Fr3NiCl5 in P21/m was studied in r2SCAN+U, where its volume equals 33.5 Å^3/atom.
Na2ZnSiTe4 in I-42m was studied in HSEsol, where its volume equals 27.5 Å^3/atom.
Within r2SCAN, PdTl5Pb2 in I4/m is found to have a volume of 28.4 Å^3/atom.
Within r2SCAN+rVV10, Cs2RbAlBr6 in Fm-3m is found to have a volume of 36.3 Å^3/atom.
Within r2SCAN+rVV10, cubic CsSnCl3 in Pm-3m is found to have a volume of 33.7 Å^3/atom. In experiments on CsSnCl3 (Pm-3m), the volume is 33.35 Å³/atom (diffraction).
AuAlTe2 in I-42d was studied in r2SCAN+rVV10, where its volume equals 29.6 Å^3/atom.
SrCa2Bi2 in P-3m1 was studied in r2SCANh, where its volume equals 38.2 Å^3/atom.
Within HSE06+D3, PbBeF4 in P21 is found to have a volume of 13.1 Å^3/atom. Experiment gives PbBeF4 (Pnma) a volume of 12.91 Å³/atom (diffraction).
LiGaGe in F-43m was studied in PBE, where its volume equals 18.3 Å^3/atom. In the lab, LiGaGe (P63mc) shows a volume of 17.07 Å³/atom (diffraction).
Ba2HfReO6 in Pmma was studied in r2SCAN, where its volume equals 13.9 Å^3/atom.
S3O4Cl4 in P1 was studied in rev-vdW-DF2, where its volume equals 23.6 Å^3/atom.
Within r2SCAN+rVV10, 1T-LiVS2 is found to have a volume of 15.5 Å^3/atom. In the lab, it shows a volume of 15.19 Å³/atom (diffraction).
Within r2SCAN, zircon-type SmVO4 is found to have a volume of 14.1 Å^3/atom. Experimentally, it has a volume of 13.89 Å³/atom (diffraction).
Gd2Ir6Cu6Zn5 in R-3m was studied in r2SCAN, where its volume equals 14.9 Å^3/atom.
Within r2SCAN+rVV10, NaHSe in Ama2 is found to have a volume of 24.5 Å^3/atom.
Within r2SCANh, Mg2ZnBe2Se5 in P1 is found to have a volume of 21.5 Å^3/atom.